- TlSe (Fm-3m): r²SCAN volume 27.2 Å³/atom; vs experimental value: TlSe (I4/mcm): volume = 28.02 Å³/atom (diffraction)
- CdSnO2 (Aem2), in the unit cell of SnGeO2: DFT-LDA mean electron mass 0.85 m_e
- SnGeN2 (I-42d), pressure: 3 GPa: PET-OMat-S (machine-learned potential) volume 14.4 Å³/atom
- Nb4CaSrSn2O12 (I4/mmm): MACE-MPA-0 (machine-learned potential) energy of formation -2.43 eV/atom
- ScLuO3 (I4/mcm): r²SCAN (remark: doubtful: it includes the strain energy of another functional's geometry) energy of formation -3.10 eV/atom
- PdPtSi2 (Pmn21), ε_biax = -2% in the (001) plane: DFT-LDA longest distance from Pd to its first shell of neighbours 2.889 Å, strain normal to the (001) plane 2.113 %
- BaBrI, atomically thin sheet: PW91 (remark: doubtful) electron affinity 2.51 eV
- FeAsI (Pmn21): GGA-PBEsol (remark: doubtful: the gap is so narrow that the bands may be inverted) mean electron mass 1.31 m_e